PBE predicts that CsO3Cl [#31] has an electron effective mass of 1.61 electron masses.
optB88-vdW predicts that ZrSi5C6 [P3m1] has an electron effective mass of 0.30 electron masses.
PBEsol predicts that HgBe3S2Se2 [#25] ((010) plane strained biaxially by +1%) has an electron effective mass of 0.25 electron masses.
PBE gives ordered AlP0.5As0.5 [#160] (+3% uniaxial strain parallel to [0001]) an electron effective mass of 0.33 electron masses.
PBE+D3(BJ) predicts that cotunnite-type CaH2 [Pnma] (-2.4% biaxial strain in the (010) plane) (remark: doubtful: the result may have an error that comes from the set-up or the analysis) has an electron effective mass of 0.73 electron masses.
r2SCAN gives kyanite (Al2SiO5) [P-1] an electron effective mass of 0.42 electron masses.
PBEsol gives HfSiC2 [#156] an electron effective mass of 0.81 electron masses.
PBE gives M'-LuTaO4 ((001) plane strained biaxially by +3%) an electron effective mass of 2.43 electron masses.
LDA predicts that dolomite-type SrB2SnO6 [#148] has an electron effective mass of 0.65 electron masses.
PBE predicts that Sr2LaNbO6 [#38] has an electron effective mass of 0.57 electron masses.
LDA gives Y2ScGaN4 [R3m] an electron effective mass of 0.29 electron masses.
GFN1-xTB (tight binding) predicts that AlB5N6 [#146] (at 2 GPa) (remark: doubtful) has an electron effective mass of 2.15 electron masses.
r2SCAN gives Ba2LaTaO6 [#12] (remark: doubtful) an electron effective mass of 0.75 electron masses.
GFN1-xTB (tight binding) gives Ge7Si3 [R3m] (remark: doubtful: the gap is so narrow that the bands may be inverted) an electron effective mass of 0.34 electron masses.
Experimentally, unstrained CuI (F-43m) has an electron mass of 0.3 m_e (quoted handbook value). PBE+D3 predicts that CuI [P3m1] (+2% biaxial strain in the (0001) plane, other dimensions held) has an electron effective mass of 0.23 electron masses.
PBEsol predicts that ordered In0.125Al0.875N [#156] ((10-10) plane strained biaxially by +1%) has an electron effective mass of 0.45 electron masses.